Computed values

Ag3 Al2 Ca1 (Cmmm); PET-OMAD-S (machine-learned potential); polycrystalline shear modulus in the Voigt-Reuss-Hill approximation: 40.91 GPa; aggregate Young's modulus Y (VRH): 104.4 GPa; Poisson's ratio (Voigt–Reuss–Hill average): 0.276; polycrystalline longitudinal sound velocity: 4.656 km/s; transverse elastic wave velocity in the polycrystal: 2.591 km/s; elastic Debye temperature θD: 322.1 K
Cl1 F5 Pb2 (I4mm); SCAN0; atomic volume: 24.0 Å^3/atom
Br3 Ca1 I3 In2 Pb1 (P1); r²SCAN+SOC (remark: doubtful); average electron effective mass: 1.30 m₀
Ba1 Cr1 F6 (R3̄m), +1% biaxial strain in the (0001) plane, other dimensions held; r2SCAN (remark: without LO-TO splitting); highest Γ-point phonon frequency: 611 cm-1
trigonal Se (P3121), -0.75% biaxial strain in the (10-10) plane; HSE06+D3; lowest zone-centre optic mode frequency (negative when imaginary): 86.80 cm-1
In1 Pr1 Se2 (Amm2); PBEsol; average DOS within approximately ±0.2 eV of the Fermi level: 1.959 states/eV per atom; average electron speed at the Fermi level: 0.495 10⁵ m/s; spin polarization P close to the Fermi level: 94.41 %; largest local magnetic moment (spin contribution): 2.015 μ_B
Hf1 Mo2 Pt2 Ti3 (I4mm), +2.4% biaxial strain in the (110) plane; r2SCAN (remark: without LO-TO splitting); highest Γ-point phonon frequency: 279 cm-1
tetragonal GeO₂; r2SCAN (remark: without LO-TO splitting); highest Γ-point phonon frequency: 855 cm-1 [measured: highest zone-centre phonon = 873 cm⁻¹ (rutile-type, 300 K, micro-Raman spectroscopy)]